{"compound": "monoclinic In₂Ti₂O₇ (indium titanium oxide)", "space_group": "C2/m, monoclinic", "system": "(110) facet, 10.4 Å thick film", "method": "HSE06", "ionization energy [eV]": 8.13}
{"compound": "Hf-Nb-Mo compound HfNb₆Mo₂", "system": "(001) thin film, ~9 Å thick, indexed on the ordered crystal's axes, outermost Nb replaced by Ta", "method": "r2SCAN", "workfunction [eV]": 3.73}
{"compound": "monoclinic Ca-Ni-Sn compound Ca₂NiSn₂", "space_group": "C2/m, monoclinic", "system": "neutral Ni on the Sn site (9-fold site), 30-atom supercell", "method": "r2SCAN", "average DOS within approximately ±0.4 eV of the Fermi level [states/eV per atom]": 0.535}
{"compound": "orthorhombic RbKPdBr₄ (rubidium potassium palladium bromide)", "space_group": "Pmmm, orthorhombic", "system": "neutral Pd-site vacancy, 28-atom supercell", "method": "AM05", "total spin magnetic moment of the cell [Bohr magnetons]": 1.999, "maximum site-projected spin moment [Bohr magnetons]": 0.338}
{"compound": "tetragonal La₂Rh₃ZnP₄ (lanthanum rhodium zinc phosphide)", "space_group": "P-4m2, tetragonal", "method": "PBEsol", "average DOS within approximately ±0.4 eV of the Fermi level [states/eV per atom]": 0.363}
{"compound": "cubic Y-Cu-Ga compound Y₂CuGa (110) surface", "space_group": "Fm-3m, cubic", "system": "7.4 Å thick film", "method": "SevenNet-0 (machine-learned potential)", "surface energy per unit area [J m-2]": 0.83}
{"compound": "cubic Ru-Co-Cu-Al compound RuCoCuAl (110) surface", "space_group": "F-43m, cubic", "system": "4.1 Å thick film", "method": "r2SCAN", "net spin moment [μ_B/atom]": 0.73}
{"compound": "monoclinic Mn₂Ta₂O₇ (manganese tantalum oxide)", "space_group": "C2/m, monoclinic", "method": "r2SCAN", "remark": "not the ground state", "ΔHf [eV/atom]": -2.66}
{"compound": "Zr3Ti2Ag", "space_group": "P4/mmm", "system": "(110) surface, 10.8 Å film", "method": "PBEsol", "workfunction [eV]": 3.92}
{"compound": "Y6In2N", "space_group": "Fm-3m", "system": "(111) surface, 22.1 Å film", "method": "HSE06", "remark": "doubtful: it includes the strain energy of another functional's geometry", "surface energy per unit area [J m-2]": 1.02}
{"compound": "monoclinic NiWO₄ (nickel tungsten oxide)", "space_group": "P2₁/c, monoclinic", "system": "(001) facet, 5.0 Å thick film", "method": "PBEsol+DMFT", "calculated electronic band gap [eV]": 2.84, "lab value": "NiWO4 (P2/c): optical gap = 3.0 eV (from a Tauc plot that assumes an indirect gap, at room temperature, by optical absorption, on a platelet of compacted powder)"}
{"compound": "monoclinic Ni₃Te₂Se₄ (010) surface", "space_group": "C2/m, monoclinic", "system": "7.3 Å thick film", "method": "HSE03", "remark": "doubtful: it includes the strain energy of another functional's geometry", "surface energy per unit area [J m-2]": 0.51}
{"compound": "tetragonal BeCdSe₂ (beryllium cadmium selenide)", "space_group": "P-4m2, tetragonal", "system": "neutral Se-site vacancy, 32-atom supercell", "method": "HSE06", "calculated maximum gap around the Fermi energy [eV]": 2.476, "calculated energy gap between occupied and unoccupied states [eV]": 2.476}
{"compound": "Ta5Mo", "space_group": "P-3m1", "method": "BEEF-vdW", "average DOS within approximately ±0.4 eV of the Fermi level [states/eV per atom]": 1.124}
{"compound": "orthorhombic LaSO", "space_group": "Cmce, orthorhombic", "method": "r2SCAN", "cell volume per atom [Å³ per atom]": 19.5, "lab value": "volume = 19.43 Å³/atom (diffraction)"}
{"compound": "hexagonal Ni-Sn compound Ni₂Sn₃", "space_group": "P6₃/mmc, hexagonal", "method": "r2SCAN", "cell volume per atom [Å³ per atom]": 18.7}
{"compound": "orthorhombic Ba-Sr-Ca compound Ba₃Sr₂Ca", "space_group": "Cmmm, orthorhombic", "system": "neutral O in an interstitial position, 24-atom simulation cell, with respect to the elemental phases", "method": "rMS-RPBEl", "remark": "doubtful: it includes the strain energy of another functional's geometry", "E_f [eV]": -4.76}
{"compound": "trigonal YInSnBr₆ (yttrium indium tin bromide)", "space_group": "P312, trigonal", "system": "(11-20) facet, 3.7 Å thick film", "method": "PBEsol", "mean nearest-neighbour distance [angstrom]": 2.703, "slab thickness between the outermost nuclei [angstrom]": 3.308, "shortest interatomic contact [angstrom]": 2.627}
{"compound": "monoclinic Si₄C₃Sn", "space_group": "Cm, monoclinic", "method": "GFN1-xTB (tight binding)", "cell volume per atom [Å³ per atom]": 13.9}
{"compound": "tetragonal Ta-Co-Al compound Ta₄CoAl", "space_group": "P4/mcc, tetragonal", "system": "neutral Ta-site vacancy, 24-atom simulation cell, with respect to the elemental phases", "method": "optPBE-vdW", "remark": "doubtful: it includes the strain energy of another functional's geometry", "E_f [eV]": 3.10}
{"compound": "tetragonal Ti-Mo-Ir compound Ti₄MoIr₃", "space_group": "I4/mmm, tetragonal", "method": "PBEsol", "average DOS within approximately ±0.4 eV of the Fermi level [states/eV per atom]": 0.611}
{"compound": "half-Heusler TiRhSb", "space_group": "F-43m", "system": "(110) surface, 8.6 Å film", "method": "BEEF-vdW", "EA [eV]": 4.25}
{"compound": "trigonal ordered Hf₀.₂Zr₀.₈Se₁.₄Te₀.₆", "space_group": "P3m1, trigonal", "system": "neutral Zr-site vacancy (site 4 of 4), 45-atom supercell", "method": "rev-vdW-DF2", "average DOS within approximately ±0.4 eV of the Fermi level [states/eV per atom]": 0.378}
{"compound": "hexagonal Sc₆CrTe₂ (scandium chromium telluride)", "space_group": "P-62m, hexagonal", "method": "TM", "average DOS within approximately ±0.4 eV of the Fermi level [states/eV per atom]": 0.777}